Computed values

HgInAlTe$_{4}$ [I$\bar{4}$], neutral Te-on-In antisite defect, supercell of 35 atoms; DFT (PBEsol); net μ$_{spin}$ per cell: 0.934 μ_B; maximum local spin moment: 0.177 μ_B
ordered Ge$_{0.25}$Si$_{0.75}$O$_{2}$ [Cmmm], Si-site Sb (site 1 of 2), 1-in-6 replacement; LAK (remark: doubtful: the moment doesn't fit the electron count, so bands are partly filled on this k-mesh); theoretical largest eigenvalue gap in the neighborhood of the Fermi level: 2.669 eV; theoretical energy of the lowest unoccupied state relative to the highest occupied state: 0.000 eV
Ga$_{3}$AlP$_{2}$As$_{2}$ [Cm], (010) surface, thickness t = 5.9 Å; HSE06@PBE; theoretical bandgap energy: 0.90 eV
B$_{6}$AsP$_{2}$Sb$_{3}$ [P31m]; DFT (PBEsol); mean atomic volume: 14.9 Å³/atom
Pb$_{2}$HfTiO$_{6}$ [I4/m]; DFT (PBE) (remark: doubtful); hole conductivity effective mass (directional harmonic mean): 0.733 mₑ
Hf$_{3}$W$_{3}$C$_{5}$ [Cm], C-site B (site 3 of 3), dopant: B, 20%; DFT (r2SCAN); density of states within about 0.4 eV of the Fermi energy: 0.274 states/eV per atom
ordered CaTe$_{0.75}$Se$_{0.25}$ [Pm$\bar{3}$m]; PET-MAD-S 1.6 (machine-learned potential); shear sound speed (polycrystalline): 2.603 km/s; θ$_{D}$ from the mean sound velocity: 273.0 K
ordered Mg$_{0.5}$Zn$_{0.5}$O [P3m1], (11$\bar{2}$0) surface, thickness t = 8.2 Å; rigid-ion Morse (force field); E$_{surf}$: 1.27 J/m^2
Mo$_{2}$CrWB$_{16}$ [P$\bar{1}$]; DFT (PBE) (remark: doubtful: it includes the strain energy of another functional's geometry); E$_{form}$: -0.20 eV/atom
vacancy-ordered double perovskite Cs2PbCl6 [Fm-3m], (111) surface, 18.8 Å film; DFT (PBE); EA: 5.46 eV
PdSeS [P2$_{1}$/c], S-site Sb, 1-in-8 replacement; DFT (LDA) (remark: doubtful: it includes the strain energy of another functional's geometry); substitutional energy: -0.03 eV
2H-Si$_{0.5}$Ge$_{0.5}$, neutral vacancy on the Si sublattice, supercell of 36 atoms; DFT (LDA); theoretical energy of the lowest unoccupied state relative to the highest occupied state: 0.000 eV
La$_{2}$Sc$_{8}$AlInN$_{12}$ [C2/m]; MACE-MPA-0 (machine-learned potential); E$_{form}$: -1.48 eV/atom
PtPdTe$_{2}$Se$_{2}$ [Pm], 2D slab, 2 monolayers; vdW-DF-cx (remark: doubtful); work function Φ: 5.40 eV
CaPd$_{2}$Si$_{2}$ [I4/mmm], (100) surface, thickness t = 8.3 Å; DFT (PBEsol); work function Φ: 4.20 eV
ScCd$_{3}$, (0001) slab, approximately 10 Å thick; DFT (LDA) (remark: doubtful); density of states within about 0.2 eV of the Fermi energy: 0.667 states/eV per atom
NbW$_{3}$ [Cmmm], (010) surface, thickness t = 6.7 Å; DFT (PBEsol); average nearest-neighbour interatomic distance: 2.705 Å; distance between the top and bottom atomic planes of the slab: 4.633 Å; min. internuclear distance: 2.671 Å
MgSc2Ga2 [P4/mbm], (100) surface, 3.6 Å film; DFT (r2SCAN); work function Φ: 3.53 eV
AgTeSe$_{2}$ [I4/mmm]; DFT (PBEsol) (remark: doubtful); density of states within about 0.4 eV of the Fermi energy: 0.462 states/eV per atom
W$_{2}$Ta$_{3}$ [Fmmm], neutral vacancy on the W sublattice, supercell of 35 atoms; DFT (r2SCAN); mean outward displacement of first-shell atoms from the defect site: -0.032 Å; maximum host-atom displacement: 0.120 Å
Sn$_{2}$SeO$_{3}$ [R$\bar{3}$m], Se-site P, 1-in-4 replacement; PET-OMat-S (machine-learned potential); substitutional energy: 1.86 eV
ordered Mg$_{0.125}$Zn$_{0.875}$O [P3m1], neutral vacancy on the Zn sublattice (site 5 of 7), relative to the pure elements, supercell of 48 atoms; DFT (r2SCAN) (remark: doubtful: it includes the strain energy of another functional's geometry); E$_{form}$: 6.08 eV
δ-TiCu [P4/mmm], neutral Ti vacancy, 32-atom cell; DFT (r2SCAN); density of states within about 0.4 eV of the Fermi energy: 1.146 states/eV per atom
ZrSiS [P4/nmm], (100) surface, thickness t = 12.4 Å; DFT (r2SCAN); E$_{surf}$: 1.71 J/m^2
galena (PbS) [Fm-3m], (001) surface, 17.7 Å film; TPSS; theoretical bandgap energy: 1.01 eV; vs lab value: bulk PbS (cubic, Fm-3m): band gap 0.41 eV (298 K)
ThSi2-type BaGe2 [I41/amd], (110) surface, 6.7 Å film; PW91; density of states within about 0.2 eV of the Fermi energy: 0.316 states/eV per atom
GaAlO$_{3}$ [R$\bar{3}$], (0001) surface, thickness t = 13.3 Å; HSE06@PBE; theoretical minimum direct band gap: 5.566 eV; vs lab value: GaAlO3 (alloy, R-3c): band gap 6.45 eV (film, XPS energy-loss onset)
FeTaSe$_{4}$ [Cm], 2D slab, 1-layer; optB88-vdW; density of states within about 0.2 eV of the Fermi energy: 0.277 states/eV per atom
Ga2Al3As4Sb [R3m], (11-20) surface, 4.1 Å film; DFT (PBE); average nearest-neighbour interatomic distance: 2.447 Å; distance between the top and bottom atomic planes of the slab: 3.037 Å; min. internuclear distance: 2.413 Å
bcc Au, (111) surface, thickness t = 3.7 Å; DFT (PBE); density of states within about 0.2 eV of the Fermi energy: 0.363 states/eV per atom
ordered InSe$_{0.75}$S$_{0.25}$ [P3m1]; PBE0@PBE; theoretical largest eigenvalue gap in the neighborhood of the Fermi level: 1.659 eV; theoretical energy of the lowest unoccupied state relative to the highest occupied state: 1.659 eV
Co$_{2}$PtPd [Pmmm], (110) surface, thickness t = 6.5 Å; DFT (PBE); average nearest-neighbour interatomic distance: 2.585 Å; distance between the top and bottom atomic planes of the slab: 4.420 Å; min. internuclear distance: 2.571 Å